Computed values

| crystal | space group | system | theory | remark | calculated band gap [eV] | observed |
|---|---|---|---|---|---|---|
| Y4C3 | I-43d | at 4.5 GPa | PBE0 | - | 1.57 | - |
| tetragonal Pd10InHgSe2 | I4/mmm | -1% (001) biaxial strain | OFR2 | - | 0.00 | - |
| tetragonal FeNi3 | P4/mmm | - | GGA-PBEsol | not the ground state | 0.00 | - |
| C4H10N2O2 | Pnma | - | HSE06+D3 | - | 6.17 | - |
| triclinic MnC18N5H16O4 | P-1 | uniaxial [001] strain of +3% | GW (G₀W₀@r2SCAN) | - | 3.40 | - |
| CO2-III | Cmce | at 2 GPa | HSE06+D3 | - | 8.49 | - |
| tetragonal AuAlS2 | P4_2/m | - | M05-2X | - | 6.76 | - |
| B8 BaO | - | -2% (10-10) biaxial strain | HSE06 hybrid DFT | - | 3.80 | unstrained BaO (Fm-3m): band gap = 4.2 eV (single crystal) |
| SrAs2Se3S | P1 | P1 order with 41% unlike pairs | r2SCAN meta-GGA | - | 1.32 | - |
| TiMo | Fd-3m | - | HSE06 hybrid DFT | - | 0.00 | - |
| hexagonal PbGeTeO6 | P-6c2 | - | r2SCAN meta-GGA | - | 2.83 | - |
| InGaS3 | P61 | at 4.5 GPa | SCAN | - | 2.76 | InGaS3 (P61) at ambient pressure: band gap = 2.73 eV (imaging spectroscopic ellipsometry) |
| rhombohedral Cd3Mg2Se4Te | R3m | - | r2SCAN+rVV10 | - | 0.74 | - |
| tetragonal Rb2AgHoF6 | I4/m | lattice fixed to that of Rb2NaHoF6 | HSE06 hybrid DFT | - | 4.71 | - |
| tetragonal Ba2UCrO6 | P4/mmm | P4/mmm-ordered, unlike-pair fraction 67% | HSE06 hybrid DFT | - | 3.17 | - |
| rhombohedral NaZn4As3 | R-3m | uniaxial [11-20] strain of +1.6% | HSE06 hybrid DFT | - | 0.64 | - |
| Zn2Cd2SeTe3 | Amm2 | - | r2SCAN meta-GGA | - | 0.92 | - |
| monoclinic CH4N2Te | P2_1/c | - | optB88-vdW | - | 3.13 | - |
| Nb6PdPt | Pm-3 | - | r2SCAN meta-GGA | - | 0.00 | - |
| monoclinic Ir4In3Sn3 | P2/m | - | r2SCAN meta-GGA | - | 0.00 | - |
| monoclinic Cs2SrZn2S4 | C2/m | - | RS-DDH | - | 4.03 | - |
| triclinic C10H4N2S2 | P-1 | -1% (010) biaxial strain | DD-r2SCANH | - | 3.65 | - |
| orthorhombic Pt2Al | Pnma | under biaxial strain of +1.5% in the (100) plane, other dimensions fixed | r2SCAN meta-GGA | - | 0.00 | - |
| Ni2SiO4 | Fd-3m | +3% biaxial strain in the (001) plane, other dimensions held | HSE06 hybrid DFT | - | 4.45 | - |